Sn$_2$HfGa$_4$GeO$_{14}$ in P1, triclinic | HSE06 | calculated band gap: 4.15 eV
RbKNi4Co2O12 in C2/m, (001) surface, no spin | r2SCAN+U (remark: may be polar) | surface formation energy: 1.06 J m-2
Sn$_4$O$_7$ in P2/m, monoclinic | HSE06 | calculated min. direct gap: 1.94 eV
Ca2CoMnN2 in P42/mnm, (112) surface | r2SCAN | surface formation energy: 1.10 J m-2
tetragonal Li₂LuYFe₂H₁₂ in I4̄2d, tetragonal, temperature: 300, mass of: Y, mass: 175.0 | Boltzmann equation in r2SCAN, with Y's mass set to 175 | orientation-averaged phonon thermal conductivity at room temperature from the Boltzmann transport equation using r²SCAN and a modified mass for one element: 4.52 W/m-K | maximum directional κ$_L$ at room temperature from the r2SCAN phonon Boltzmann transport equation with one element's mass modified: 4.56 W/m-K | minimum over directions of the lattice thermal conductivity κ$_l$ at room temperature from r2SCAN Boltzmann transport with mass substitution on one element: 4.44 W/m-K | r2SCAN-BTE phonon thermal conductivity anisotropy factor (highest/lowest direction) at room temperature after changing the atomic mass of one element: 1.03 | r2SCAN BTE isotope-pure κ$_{ph}$ at room temperature, averaged over directions, with one element assigned a different mass: 4.53 W/m-K | r²SCAN BTE mode-averaged phonon linewidth normalized by frequency at room temperature with mass substitution on one element: 4.00 %
AlPd$_2$Sr$_2$ in Immm, orthorhombic | r2SCAN | net magnetization: 0.00 μB per atom
Al$_2$CdAuPd$_2$NbTi$_2$Li$_2$ in Imm2, orthorhombic | B3LYP | formation energy from the elements: -0.49 eV atom⁻¹
V4NiB4 in C2/m, spin-orbit: if heavy | r2SCAN | phonon-limited resistivity at room temperature along the most conductive direction (r2SCAN, with any spin-orbit correction): 21.35 μΩ cm | ρ$_{max}$/ρ$_{min}$ over directions (r2SCAN, SOC-corrected where applicable): 1.75 | phonon-limited resistivity at 77 K from the Ziman formula (r2SCAN, including any spin-orbit correction): 1.24 μΩ cm | phonon-limited temperature coefficient of resistivity α (300 K): 0.471 % per K | electron transport relaxation time τ$_{tr}$ at room temperature (Drude model, r2SCAN, incl. any SOC correction): 17.8 fs | r²SCAN intraband plasma frequency with spin-orbit coupling correction, if any: 3.27 eV
smirnite (Bi$_2$O$_5$Te) | QSGW | minimum vertical gap E$_g$,dir in qsGW: 4.50 eV; vs expt.: band gap 3.21 eV
GaGe$_8$As in Imm2, orthorhombic | HSE06 | calculated band gap: 0.74 eV
CmO2 in Fm-3m, (111) surface | r2SCAN | surface formation energy: 0.86 J m-2
GeMoN$_2$S in P3m1, trigonal | HSE06 | formation energy from the elements: -0.44 eV atom⁻¹
SnGeSb2Te2 in P3m1 | r2SCAN+rVV10 | average volume per atom: 30.2 Å³/atom
arsenolite (As4O6) in Fd-3m | r2SCAN+rVV10 | formation energy from the elements: -1.29 eV atom⁻¹; vs expt.: formation enthalpy -314 kcal/mol (octahedral, 298 K)
CuGeAsTe in P2$_1$/c, monoclinic | r2SCAN | formation energy from the elements: -0.05 eV atom⁻¹
Si$_3$P$_2$ in C2/m, monoclinic | HSE06 | net magnetization: 0.00 μB per atom
Cr2SnO6 in P42/mnm | r2SCAN+U | density: 5.69 g cm⁻³ | signed distance to the hull of all other phases (positive above): 73 meV atom⁻¹ | total density of states (TDOS) at E$_F$: 0.10 per eV per atom
In5Nb11O30 in R3m | r2SCAN | density: 5.04 g cm⁻³ | signed distance to the hull of all other phases (positive above): 63 meV atom⁻¹
Nb$_4$CaO$_8$ in Cm, monoclinic | r2SCAN, from the Fermi surface | mean intraband plasma frequency: 1.65 eV
Al$_2$S$_3$ in Imm2, orthorhombic | r2SCAN | signed distance to the hull of all other phases (positive above): 6 meV atom⁻¹
cubic perovskite ZrPbO$_3$ | r2SCANh | calculated band gap: 3.52 eV
SnPt$_2$O$_6$ in C2/m, monoclinic | HSE06 | average volume per atom: 13.2 Å³/atom
Bi$_6$GeTe$_9$I$_2$ in P$\bar{3}$m1, trigonal | r2SCAN+rVV10 | density: 7.13 g cm⁻³ | signed distance to the hull of all other phases (positive above): 22 meV atom⁻¹ | atomization energy per atom: 2.76 eV atom⁻¹
BaRh3Ge2 in P6/mmm, (20-21) surface | r2SCAN | vacuum work function: 3.52 eV